DFT results

Crystal, Space group, System, Method, Remark, Result, lab value
tetragonal PbTiO3, -, -, WC, -, volume 12.7 Å^3/atom, "volume 12.68 Å³/atom (298 K, diffraction)"
MgZn4O5, Immm, "Al substituting for Zn (site 1 of 2), 1 in 20", r2SCAN, -, lattice parameter a 3.019 angstrom; lattice constant b 4.252 angstrom; lattice parameter c 15.09 angstrom; mean dopant-site bond length (CN = 6) 1.958 angstrom; change in average atomic volume 0.488 %, -
Zr3Se2Te4, P-3m1, "As substitutional on Se (AsSe), 1 of 8 replaced", r2SCAN+D3(BJ), -, lattice parameter a 3.908 angstrom; lattice parameter c 19.41 angstrom; mean dopant-site bond length (CN = 3) 2.668 angstrom; change in average atomic volume -1.550 %, -
NiAs-type NbS, P6_3/mmc, "(10-10) surface plane, 16.9 Å slab", PBEsol, -, calculated bandgap energy 0.00 eV, -
pyrite-type IrO2, -, "H substitutional on O (HO), 6.25% H-doped", SCAN+rVV10, -, mean density of states in a window of roughly ±0.4 eV centred on EF 0.556 states/eV per atom, -
Si, P2_1/m, "(010) surface plane, 11.5 Å slab, dangling bonds saturated with H", revTPSS, doubtful: it includes the strain energy of another functional's geometry, surface energy referenced to the bulk and molecular H2 0.043 J m-2, -
Ni5SiSe2, I4/mmm, "sheet, 1 layer", rVV10, -, E_form -0.29 eV atom⁻¹, -
La8CuSn2, P-1, "(010) surface plane, 19.3 Å slab", r2SCAN, -, calculated bandgap energy 0.00 eV, -